Calculated properties

| crystal | symmetry | case | method | remark | result | measured |
|---|---|---|---|---|---|---|
| Pb2Hg2ZnSe5 | I-4m2 | - | LDA | doubtful: it includes the strain energy of another functional's geometry | formation energy -0.3 eV per atom | - |
| PbTa2O6 | P4/mmm | - | HSE06 | - | computed smallest direct gap 3.857 eV; shear modulus (Hill average) 99.26 GPa; Young's modulus (Hill average) 259.6 GPa; elastic constant C11 457.9 GPa; elastic constant C12 82.90 GPa; elastic constant C13 134.4 GPa | - |
| InTaO4 (indium tantalate) | C2 | - | PBEsol | - | volume 12 Å³ per atom | InTaO4 (P2/c): volume 11.98 Å³/atom (diffraction) |
| PdPtSe2O6 | P-1 | -2% uniaxial strain along [001] | r2SCAN+rVV10 | - | hole mass (harmonic mean over directions) 2.132 m_e | - |
| Ge4SiC5 | Cm | +1.5% uniaxial strain along [010] | PBEsol | doubtful | density of states within about 0.2 eV of the Fermi level 0.124 states/eV per atom | - |
| B2 lead selenide | - | - | HSE06 | - | density of states within about 0.2 eV of the Fermi level 0.229 states/eV per atom; mean Fermi velocity 4.900 10⁵ m/s | - |
| Sc4ZrFe5 | P4/mmm | at 6 GPa | PBEsol | - | bulk modulus 151 GPa | - |
| InSnBi | Fddd | - | LDA | doubtful: it includes the strain energy of another functional's geometry | formation energy 0.1 eV per atom | - |
| Fe4Co2PdNi | Amm2 | - | PET-OMat-S (machine-learned potential) | - | volume 12 Å³ per atom | - |
| La2PdCuGe2 | P-6m2 | - | PBEsol | - | volume 22 Å³ per atom | - |
| WMoS3Se | - | two-dimensional structure, -2% uniaxial strain in its plane, at right angles to a shortest lattice vector | HSE06 | - | electron effective mass 0.40 electron masses | - |
| NiPdZn10 | Imm2 | +0.75% uniaxial strain along [010] | r²SCAN | - | volume 14 Å³ per atom | - |
| WMoS4 | P-6m2 | - | rev-vdW-DF2 | - | formation energy -1.0 eV per atom | - |
| MgPb4S5 | R-3m | -1.5% uniaxial strain along [11-20], other dimensions held | PET-MAD-S 1.6 (machine-learned potential) | - | energy relative to the unstrained cell 1.583 meV/atom; uniaxial stress, positive in tension -1.382 GPa | - |
| La3SnN2 | I4/mmm | at 2 GPa | AM05 | - | density of states within about 0.2 eV of the Fermi level 0.544 states/eV per atom | - |
| Ge2S3H2 | R-3 | at 3 GPa | rev-vdW-DF2 | - | volume 18 Å³ per atom | - |